Cu2SSe (space group P3m1) was studied in PET-MAD-S 1.6 (machine-learned potential), where its softest optical mode frequency at q = 0 (negative if unstable) equals 48.44 cm^-1. ordered W₀.₂₅Mo₀.₇₅O₃ (space group Pm) was studied in r2SCAN+SOC, where its harmonic mean of the directional hole effective masses equals 1.749 m0. InCuH₂O₂ (space group C2) was studied in DFT (PBEsol) (remark: doubtful), where its b-axis lattice constant equals 5.734 angstrom. ilmenite TiFeO3 (space group R-3) was studied in PW91, where its average DOS within approximately ±0.2 eV of the Fermi level equals 0.438 states/eV per atom, its spin polarisation near the Fermi level equals -100 % and its highest spin moment of any atom equals 3.563 Bohr magnetons. In the lab, it shows an ordered moment of 4 μB (ilmenite, for Fe). Within SevenNet-0 (machine-learned potential), Ba3ZrTi2O9 (space group Pmm2) (+1.2% biaxial strain in the (001) plane) is found to have a ΔE vs. the undeformed cell of 3.409 meV/atom and a mean biaxial stress (tension positive) of 3.161 GPa. Y₂PtZn (space group P4/mmm) was studied in PW91, where its average DOS within approximately ±0.2 eV of the Fermi level equals 0.596 states/eV per atom and its average band velocity magnitude at E_F equals 4.568 10⁵ m/s. Hg3Zn3TeS2Se3 (space group P31m) was studied in PET-OMat-S (machine-learned potential), where its bulk modulus B equals 48 GPa. Ca₂TiMnO₆ (space group P4/mmm) was studied in DFT-LDA (remark: not the ground state; doubtful), where its average DOS within approximately ±0.2 eV of the Fermi level equals 0.099 states/eV per atom and its spin polarisation near the Fermi level equals 80.12 %. Within r2SCAN meta-GGA, NbCuBr₂F (space group P2/m) (remark: doubtful: a missing or small moment may come from starting with too little spin, or none) is found to have an average DOS within approximately ±0.2 eV of the Fermi level of 0.780 states/eV per atom. ordered MnZr₀.₅Ti₀.₅O₃ (space group R3) was studied in DFT (PBEsol), where its highest spin moment of any atom equals 4.328 Bohr magnetons. TlAg₃Se₂ (space group C2/m) (-0.8% (001) biaxial strain) was studied in DFT (PBE), where its V/N equals 25 Å³ per atom. Ru₃CoAl₆ (space group P3m1) was studied in DFT-LDA, where its calculated band gap equals 0.0 eV. LaBi₂FeO₆ (space group R3) was studied in DFT (PBE) (remark: doubtful), where its harmonic mean of the directional hole effective masses equals 1.991 m0. CaPd₂Cd (space group Fm3̄m) was studied in optB88-vdW, where its average DOS within approximately ±0.2 eV of the Fermi level equals 0.438 states/eV per atom, its average band velocity magnitude at E_F equals 7.054 10⁵ m/s, its C11 equals 79.72 GPa, its C12 equals 83.14 GPa and its C44 equals 43.18 GPa. Al₄B₄N₇As (space group Pmm2) was studied in r2SCAN+D3(BJ), where its unit-cell parameter a equals 2.889 angstrom, its b-axis lattice constant equals 13.40 angstrom, its unit cell dimension c equals 5.151 angstrom, its mass per unit volume equals 2.699 g/cm^3 and its average distance from each atom to its closest neighbor equals 1.606 angstrom. Within DFT (PBE), ordered Ga₀.₆Al₀.₄Sb (space group R3m) (uniaxial [112̄0] strain of +1.5%) is found to have a unit-cell parameter a of 4.404 angstrom, a unit cell dimension c of 53.70 angstrom, a mass per unit volume of 4.770 g/cm^3, an average distance from each atom to its closest neighbor of 2.694 angstrom, a shortest Ga–neighbor distance in the first coordination shell of 2.689 angstrom and a maximum distance from Ga to its first-shell neighbors of 2.709 angstrom. Co₂NiAl (space group I4/mmm) was studied in revPBE, where its calculated band gap equals 0.0 eV. Within DFT (PBEsol), ordered PbI₀.₂₅Br₁.₇₅ (space group Cm) (remark: doubtful) is found to have an electron band mass of 0.40 m0. Within DFT (PBE), cubic BaZrO3 (space group Pm-3m) (on the lattice of SrZrO3) is found to have an isotropic shear modulus μ (Hill approximation) of 105.2 GPa, an aggregate Young's modulus Y (VRH) of 264.0 GPa, a C11 of 349.2 GPa, a C12 of 94.36 GPa and a C44 of 92.56 GPa. Experimentally, unstrained BaZrO3 (Pm-3m) has a shear modulus of 103 GPa and a Young's modulus of 240.5 GPa (polycrystal, 96% dense, 298 K). fcc Al was studied in DFT (PBEsol), where its C44 equals 39.73 GPa, its Poisson's ratio from the Hill-averaged bulk and shear moduli equals 0.313, its longitudinal acoustic velocity (polycrystalline average) equals 6.856 km/s, its aggregate shear-wave velocity V_S equals 3.576 km/s and its Debye temperature from elastic constants equals 470.9 K. In the lab, it shows a C44 of 28.2 GPa (fcc, 298 K), a Poisson's ratio of 0.345 (isotropic), a longitudinal speed of sound of 6300 m/s (293 K), a transverse speed of sound of 3.04 km/s (approximate) and a Debye temperature of 394 K (fcc). ordered InP₀.₂As₀.₈ (space group I4̄m2) was studied in PET-MAD-S 1.6 (machine-learned potential), where its V/N equals 28 Å³ per atom. NbPS (space group Immm) was studied in DFT (PBEsol), where its V/N equals 16 Å³ per atom. In experiments on it, the volume is 16.08 Å³/atom (diffraction). Cs₂CuGaCl₆ (space group Fm3̄m) was studied in AM05 (remark: doubtful), where its average DOS within approximately ±0.2 eV of the Fermi level equals 0.102 states/eV per atom. Within DFT (PBEsol), orthorhombic CaTiO3 (space group Pnma) (-1% biaxial strain in the (001) plane) is found to have a harmonic mean of the directional hole effective masses of 0.738 m0, a ΔE vs. the undeformed cell of 2.481 meV/atom and a mean biaxial stress (tension positive) of -3.556 GPa.